Ba4TiRu3O12 [R-3m] (at 7.5 GPa) was studied in LDA, where its average DOS within approximately ±0.4 eV of the Fermi level equals 0.533 states/eV per atom and its highest spin moment of any atom equals 0.012 Bohr magnetons.
Cu4Cd3PbBi4 [P-43m] was studied in GGA-PBEsol, where its average DOS within approximately ±0.4 eV of the Fermi level equals 0.341 states/eV per atom.
Ta3Si5C8 [P3m1, #156] was studied in GGA-PBEsol, where its average DOS within approximately ±0.4 eV of the Fermi level equals 0.289 states/eV per atom.
In3Ga3PSb5 [Pmm2] was studied in GGA-PBEsol, where its average DOS within approximately ±0.4 eV of the Fermi level equals 0.402 states/eV per atom.
Within r²SCAN, NiCoFe2B4 [Pm, #6] (ordered variant in Amm2) is found to have an average DOS within approximately ±0.4 eV of the Fermi level of 0.442 states/eV per atom, a spin polarization ratio near the Fermi energy of -0.37 % and a highest spin moment of any atom of 1.417 Bohr magnetons.
Within LDA, Al2RhNiIr2 [P4mm, #99] (pressure: 5 GPa) is found to have an average DOS within approximately ±0.4 eV of the Fermi level of 0.903 states/eV per atom.
Within r²SCAN, BiIn3Cu4 [Pmm2, #25] is found to have an average DOS within approximately ±0.4 eV of the Fermi level of 0.360 states/eV per atom.
Within r2SCAN+SOC, Ni4RuCo3Si4 [P-1, #2] ((100) biaxial strain, ε = +2%) is found to have an average DOS within approximately ±0.4 eV of the Fermi level of 0.792 states/eV per atom.
Within r²SCAN, NbHfF6 [I4/mmm, #139] is found to have an average DOS within approximately ±0.4 eV of the Fermi level of 0.890 states/eV per atom.
Within LAK, Pb4GeSi7 [P3m1] (at 8 GPa) is found to have an average DOS within approximately ±0.4 eV of the Fermi level of 0.229 states/eV per atom.
BiSc7O4Te8 [I4mm, #107] was studied in HSE06, where its average DOS within approximately ±0.4 eV of the Fermi level equals 0.119 states/eV per atom.
Within r²SCAN, NiPt2Zr [I4/mmm, #139] is found to have an average DOS within approximately ±0.4 eV of the Fermi level of 0.675 states/eV per atom.
Within v2-sregTM, Al4Cu2MoNb [C222, #21] is found to have an average DOS within approximately ±0.4 eV of the Fermi level of 0.608 states/eV per atom.
Ni5Cu5Co2 [C2/m, #12] was studied in HSE06, where its average DOS within approximately ±0.4 eV of the Fermi level equals 0.266 states/eV per atom, its spin polarization ratio near the Fermi energy equals -17.30 % and its highest spin moment of any atom equals 2.224 Bohr magnetons.
Within HISS, Ni2GaSnAl [P2/m] is found to have an average DOS within approximately ±0.4 eV of the Fermi level of 0.169 states/eV per atom.
Within HSE06+D3(BJ), C24H12Cl4N4O2S8 [P-1, #2] is found to have an average DOS within approximately ±0.4 eV of the Fermi level of 0.063 states/eV per atom.
Within OFR2, HgCd5O6 [C2/m, #12] is found to have an average DOS within approximately ±0.4 eV of the Fermi level of 0.293 states/eV per atom.
Within AM05, ordered ZrMoSi0.25Ge0.75 [Pm, #6] is found to have an average DOS within approximately ±0.4 eV of the Fermi level of 0.492 states/eV per atom.
Within GGA-PBEsol, MoSi2C3 [Cmc21, #36] is found to have an average DOS within approximately ±0.4 eV of the Fermi level of 0.406 states/eV per atom.
In4Rh2YLa [C2/m, #12] (pressure: 1.5 GPa) was studied in LDA, where its average DOS within approximately ±0.4 eV of the Fermi level equals 0.509 states/eV per atom.
vanadium(III) fluoride [Pm-3m, #221] (all spins aligned parallel) was studied in GGA-PBEsol, where its average DOS within approximately ±0.4 eV of the Fermi level equals 0.590 states/eV per atom, its spin polarization ratio near the Fermi energy equals 99.98 % and its highest spin moment of any atom equals 1.854 Bohr magnetons.
AgMoP2S6 [P2/c] was studied in rev-vdW-DF2, where its average DOS within approximately ±0.4 eV of the Fermi level equals 0.202 states/eV per atom.
Within GGA-PBEsol, ordered Cs1.5Rb0.5IrClBr5 [Pmm2, #25] (pressure: 4 GPa) is found to have an average DOS within approximately ±0.4 eV of the Fermi level of 0.643 states/eV per atom.
Within r²SCAN, CuFe5Se8 [F-43m] (remark: doubtful: the cell isn't fully relaxed) is found to have an average DOS within approximately ±0.4 eV of the Fermi level of 0.821 states/eV per atom, a spin polarization ratio near the Fermi energy of -14.18 % and a highest spin moment of any atom of 3.463 Bohr magnetons.
PtWGe [Pnma, #62] was studied in r²SCAN (remark: doubtful: the cell's symmetry or starting geometry may have kept it from a lower structure), where its average DOS within approximately ±0.4 eV of the Fermi level equals 0.568 states/eV per atom, its Voigt–Reuss–Hill shear modulus equals 69.27 GPa and its VRH-averaged elastic modulus E equals 189.8 GPa.
Within GGA-PBEsol, MoHf11 [Immm, #71] is found to have an average DOS within approximately ±0.4 eV of the Fermi level of 1.168 states/eV per atom, a Voigt–Reuss–Hill shear modulus of 36.42 GPa, a VRH-averaged elastic modulus E of 98.68 GPa, a ν_VRH of 0.355, a polycrystalline longitudinal sound velocity of 3.452 km/s and a polycrystalline transverse sound velocity of 1.637 km/s.
Experimentally, Mn2BaGe2 (I4/mmm) has an ordered moment of 3.6 μB (for Mn, 2 K, neutron diffraction). Mn2BaGe2 [I4/mmm, #139] (ferromagnetic (100) planes stacked antiferromagnetically) was studied in vdW-DF2, where its average DOS within approximately ±0.4 eV of the Fermi level equals 0.681 states/eV per atom, its highest spin moment of any atom equals 3.085 Bohr magnetons and its E − EFM (FM-initialized reference) equals -12.30 meV per Mn atom.
Within LDA, In3La4 [R-3, #148] is found to have an average DOS within approximately ±0.4 eV of the Fermi level of 1.027 states/eV per atom.
Within vdW-DF3-opt1, 4Hb-tantalum(IV) sulfide [P63/mmc, #194] ((0001) biaxial strain, ε = +0.5%) is found to have an average DOS within approximately ±0.4 eV of the Fermi level of 0.529 states/eV per atom, an E(ε) − E(0) of 0.657 meV/atom and an average in-plane normal stress (+ tensile, − compressive) of 1.216 GPa.
Within BEEF-vdW, CuUKS3 [Cmcm, #63] is found to have an average DOS within approximately ±0.4 eV of the Fermi level of 0.644 states/eV per atom, a spin polarization ratio near the Fermi energy of 99.57 % and a highest spin moment of any atom of 2.054 Bohr magnetons.
Within HSE06, ordered MgPt5As1.5P0.5 [C2, #5] (same cell size and shape as Mg2Ni10As3P) is found to have an average DOS within approximately ±0.4 eV of the Fermi level of 0.267 states/eV per atom.
Within LDA, Cu2BiBSe4 [Ama2] is found to have an average DOS within approximately ±0.4 eV of the Fermi level of 0.178 states/eV per atom.